[B3LYP] ScIn3Al2N6 (space group P3m1): calculated largest gap near EF = 2.343 eV, calculated HOMO-LUMO gap = 2.343 eV
[DFT (PBEsol)] Ti2CN(110) slab (space group P4/mmm), t_film = 8.5 Å: near-Fermi-level density of states (DOS, window half-width ≈ 0.2 eV) = 0.244 states/eV per atom
[DFT (PBE)] ScAg2(100) slab (space group I4/mmm), t_film = 8.9 Å: mean distance to the closest neighbouring atom = 2.886 Å, film thickness (nucleus to nucleus) = 7.119 Å, minimum interatomic distance = 2.849 Å
[PBE+D3] magnesium germanium nitride(11-20) slab (space group P3m1), t_film = 4.8 Å: ionisation energy = 5.0 eV
[HSE06@PBE] GaAl2PAs2 (space group P3m1): calculated largest gap near EF = 2.005 eV, calculated HOMO-LUMO gap = 2.005 eV
[DFT (PBE)] lanthanum copper oxyselenide(100) slab (space group P4/nmm), t_film = 6.1 Å: surface energy per unit area = 0.7 J/m^2
[PET-OMAD-S (machine-learned potential)] ordered Sb2Se1.5Te1.5 (space group P-1) (remark: without LO-TO splitting): highest optical phonon frequency at Γ = 179 cm-1
[HSEsol] WZ aluminum arsenide, neutral Al-on-As antisite, 72 atoms/cell: calculated largest gap near EF = 0.724 eV; vs expt.: undoped AlAs (sphalerite, F-43m): band gap 2.23 eV (298 K)
[GFN1-xTB (tight binding)] α-Sn (space group Fd-3m): VRH shear modulus G = 16.85 GPa, Hill-averaged Young's modulus = 46.13 GPa, second-order elastic constant C11 = 74.50 GPa, second-order elastic constant C12 = 50.94 GPa, second-order elastic constant C44 = 21.41 GPa, νH = 0.369; vs expt.: C11 69 GPa (inelastic neutron scattering), C12 29 GPa (diamond), C44 36.2 GPa (gray tin, 300 K); Sn (I41/amd): Poisson's ratio 0.34 (298 K); Sn (tetragonal, I41/amd): shear modulus 18 GPa (298 K); Sn (β, I41/amd): Young's modulus 49.9 GPa (293 K)
[DFT (PBEsol)] Ga4Al2Sb3As3(010) slab (space group Cm), t_film = 18.8 Å: surface energy per unit area = 0.6 J/m^2
[DFT (PBEsol)] delta-titanium nitride(001) slab, t_film = 12.6 Å: mean distance to the closest neighbouring atom = 2.056 Å, film thickness (nucleus to nucleus) = 10.62 Å, minimum interatomic distance = 1.966 Å
[WC] yttrium disilicate, thin (110)-oriented layer, approximately 11 Å thick, with S on the outermost O sites: conduction band minimum below the vacuum level = 2.5 eV
[DFT (PBEsol)] CrSi2-type HfSn2(0001) slab, t_film = 5.1 Å: surface energy per unit area = 1.2 J/m^2
[PW91] MoOSe (space group P2_13), In on the Mo site, with 12.5% indium: near-Fermi-level density of states (DOS, window half-width ≈ 0.4 eV) = 0.701 states/eV per atom
[r2SCAN+D3(BJ)] Hf3ZrSe8 (space group C2/m), sheet, 1 layer: formation energy from the elements = -1.5 eV per atom
[MACE-MPA-0+D3(BJ) (machine-learned potential)] Hf2GeN2O3 (space group Cmc21) (remark: doubtful: the cell and its end members may not have kept one structure): ΔH_mix relative to Hf3N2O3 (Cmcm) and Ge3N2O3 (Cmcm) = 105.1 meV per atom
[DFT (PBE)] 15R-zinc sulfide(11-20) slab, t_film = 7.7 Å: ionisation energy = 6.2 eV; vs expt.: ZnS (phase not stated): ionisation energy 7.5 eV (photothreshold)
[HSE06@PBE] ordered GaSe0.5S0.5 (space group R3m), free-standing 2D crystal, 2 ML: calculated E_gap = 2.3 eV
[DFT (PBEsol)] SnSi2C3 (space group P3m1): calculated E_gap = 0.6 eV
[DFT (PBE)] HfTiVN3 (space group P3m1) (remark: doubtful): min. optical phonon freq. at Γ (imag. as negative) = 132.4 cm-1
[DFT (PBEsol)] LaPd2Zn (space group P63/mmc), (10-10) surface, 3.8 Å film: work function Φ = 3.3 eV
[MACE-MPA-0 (machine-learned potential)] GdEuO2 (space group R3m): min. optical phonon freq. at Γ (imag. as negative) = 68.58 cm-1
[RPBE] SiGe (space group Imm2), neutral Ge-on-Si antisite, 32-atom cell, Ge-rich (remark: doubtful: it includes the strain energy of another functional's geometry): formation enthalpy = 0.3 eV
[DFT (PBE)] PdNiAu2 (space group P4/mmm), (110) surface, 8.3 Å film: surface energy per unit area = 1.2 J/m^2
[DFT-LDA] ordered Si1.5Ge0.5C(100) slab (space group Imm2), t_film = 9.4 Å: conduction band minimum below the vacuum level = 4.9 eV
[DFT (PBE)] TiZrN2 (space group R-3m), P substituting for N, 1 in 14: a-axis length = 3.187 Å, c-axis length = 15.46 Å, average nearest-neighbor distance at the 6-coordinate dopant site = 2.414 Å, change in average atomic volume = 4.096 %
[rSCAN] antimony selenide (space group Pnma) (remark: doubtful: the k-points may have missed a band edge, or a crossing of bands): CBM effective mass = 0.54 m₀; vs expt.: electron mass 2.2 m_e
[DFT (PBEsol)] ordered Al0.75In0.25N (space group P-43m): K0 = 182 GPa
[PET-OMat-S (machine-learned potential)] ordered AlP0.5Sb0.5 (space group R3m): Γ-point frequency of the computational cell's topmost phonon branch = 405.1 cm-1
[DFT-LDA] C2/c clinoferrosilite (ferrous metasilicate), (001) face, t_film = 7.5 Å: work function Φ = 5.3 eV
[DFT (PBEsol)] Cr2Tl (space group I4/mmm), neutral Tl vacancy, 27-atom cell: near-Fermi-level density of states (DOS, window half-width ≈ 0.4 eV) = 0.953 states/eV per atom
[DFT-LDA] SnSSe (space group P-3m1), free-standing 2D crystal, 1L (remark: doubtful): ionisation energy = 6.5 eV